r2SCAN gives orthorhombic ZrNbTi$_2$Si$_4$ [#47] an average DOS within approximately ±0.2 eV of the Fermi level of 0.497 states/eV per atom. vdW-DF predicts that hexagonal AuAg [#187] (remark: doubtful) has a ⟨v$_F$⟩ of 13.40 10⁵ m/s and an E − E(CuPt-type) of 0.520 meV per atom. PET-OMat-S (machine-learned potential) gives a sheet of TaWTe4 (+2% biaxial strain in its plane) a strain energy of 6.723 meV per atom and a mean in-plane 2D stress (positive = tensile) of 1.378 N/m. PBE gives TaW3O8 [Pmmm] (-1.5% biaxial strain in the (100) plane) a calculated bandgap energy of 0.00 eV. PBE predicts that hcp Fe [#194] has an average DOS within approximately ±0.2 eV of the Fermi level of 1.146 states/eV per atom and a ⟨v$_F$⟩ of 3.887 10⁵ m/s. HSE03 predicts that Pb4SnSe5 [I4/mmm] (remark: doubtful: the gap is so narrow that the bands may be crossed or inverted) has a calculated minimum vertical band gap of 0.122 eV. MACE-MPA-0+D3(BJ) (machine-learned potential) gives rhombohedral ScSb$_3$Se$_2$Te$_4$ [#160] an elastic stiffness coefficient c$_{44}$ of 19.02 GPa and a ν (Hill average) of 0.274. PBE gives monoclinic ordered Hf$_{0.5}$Ti$_{0.5}$I$_4$ [#3] (ε_[100] = +1%, uniaxial) (remark: doubtful) an electron band mass of 2.33 mₑ. TPSS gives Hf2TiNbN4 [Cmmm] an average DOS within approximately ±0.4 eV of the Fermi level of 0.397 states/eV per atom. EAM (force field) gives Co4AgCu3 [I4/mmm] (remark: without LO-TO splitting) a top zone-centre optical mode of 277 1/cm. PBE gives monoclinic VRuS$_4$ [#14] (5 GPa) an average DOS within approximately ±0.4 eV of the Fermi level of 0.266 states/eV per atom, a spin polarization ratio near the Fermi energy of 8.56 % and a highest spin magnetic moment among all atomic sites of 2.256 μB. PBEsol gives tetragonal LaAgOSe [#109] a density ρ of 7.269 g cm⁻³, a mean nearest-neighbour (NN) spacing of 2.349 Å, a unit-cell parameter a of 4.730 Å, a unit-cell parameter c of 13.96 Å and an average first-shell bond length around the La site of 2.252 Å. PBE gives orthorhombic PtNiSi$_2$ [#31] (biaxial ε$_∥$ = -1.6%, (100) plane) a maximum first-shell Pt–neighbour separation r$_{max}$ of 2.823 Å and an out-of-plane strain ε$_⊥$ for the (100) orientation of 1.999 %. HSE06 gives a sheet of SnO a conduction band minimum below the vacuum level of 2.66 eV. PBE gives β-MoGe$_2$ [#139] (biaxial ε$_∥$ = +1%, (001) plane) (remark: without LO-TO splitting) a top zone-centre optical mode of 257 1/cm. GFN1-xTB (tight binding) predicts that GaAl3As3Bi [R3m] has a cell volume per atom of 25.8 Å³ per atom. PBEsol gives orthorhombic Fe$_5$Co$_3$Ni$_2$ [#65] (biaxial ε$_∥$ = -1%, (001) plane) an average DOS within approximately ±0.2 eV of the Fermi level of 1.124 states/eV per atom, a spin polarization ratio near the Fermi energy of -34.60 %, a highest spin magnetic moment among all atomic sites of 2.473 μB, a strain energy of 0.572 meV per atom and an average in-plane normal stress (+ tensile, − compressive) of -0.644 GPa. r2SCAN predicts that orthorhombic GePb$_3$C$_3$Sn [#25] has an average DOS within approximately ±0.2 eV of the Fermi level of 0.155 states/eV per atom. MACE-MPA-0 (machine-learned potential) gives Ba2TiSnO6 [P4/mmm] (+2% biaxial strain in the (001) plane) a strain energy of 8.999 meV per atom and an average in-plane normal stress (+ tensile, − compressive) of 4.994 GPa. rev-vdW-DF2 gives trigonal TiMoTe$_4$ [#164] ((0001) biaxial strain, ε$_∥$ = -3%, ε$_⊥$ = 0) (remark: doubtful) a strain energy of 18.93 meV per atom. PBEsol gives a sheet of WMo3SeTe7 (+1.5% biaxial strain in its plane) an average DOS within approximately ±0.2 eV of the Fermi level of 0.288 states/eV per atom, a strain energy of 4.843 meV per atom and a mean in-plane 2D stress (positive = tensile) of 3.233 N/m. LDA gives cubic MgO$_2$ [#205] (biaxial ε$_∥$ = +0.5%, (110) plane) a strain energy of 0.299 meV per atom and an average in-plane normal stress (+ tensile, − compressive) of 1.513 GPa. r2SCAN predicts that tetragonal Sr$_2$TiCrO$_6$ [#123] has an average DOS within approximately ±0.2 eV of the Fermi level of 0.316 states/eV per atom, a spin polarization ratio near the Fermi energy of 100 % and a highest spin magnetic moment among all atomic sites of 1.671 μB. PBEsol gives orthorhombic NaIO$_2$F$_2$ [#63] a static relative permittivity of 8.6. PBE gives orthorhombic ordered NiGe$_{0.5}$Si$_{0.5}$ [#31] (biaxial ε$_∥$ = +3%, (001) plane) (remark: doubtful) a strain energy of 14.46 meV per atom. r2SCAN gives hexagonal WMoBi$_2$I$_2$ [#187] (remark: doubtful: it includes the strain energy of another functional's geometry) a ΔH$_f$ of 0.59 eV atom⁻¹. HSE06@PBE gives KYS2 [R-3m] (-1.5% biaxial strain in the (0001) plane) a calculated bandgap energy of 3.34 eV. Experimentally, KYS2 (R-3m) has a band gap of 4.01 eV (doped, band edge in photoluminescence excitation). HSE06+D3(BJ) gives rhombohedral Cs$_6$OBr$_4$ [#167] (biaxial ε$_∥$ = +1.6%, (0001) plane) a calculated bandgap energy of 2.85 eV. revPBE+D3(BJ) predicts that cubic Rb$_2$KAlF$_6$ [#225] has a ΔH$_f$ of -3.18 eV atom⁻¹. rigid-ion Morse (force field) predicts that tetragonal Sr$_2$TiSnO$_6$ [#87] (ε_[001] = -1.6%, uniaxial) (remark: doubtful) has a strain energy of 2.164 meV per atom and a uniaxial tensile stress (negative in compression) of -3.469 GPa. MACE-MPA-0 (machine-learned potential) predicts that tetragonal HfZrGeSiS$_8$ [#82] has a cell volume per atom of 19.0 Å³ per atom. PBE gives orthorhombic ordered Si$_{0.5}$Ge$_{0.5}$ [#51] a calculated bandgap energy of 0.27 eV. In experiments on Si0.5Ge0.5 (alloy, amorphous), the optical gap is 1.45 eV (film, hydrogenated a-Si,Ge:H, about 50 at.% Ge, glow discharge, Tauc plot).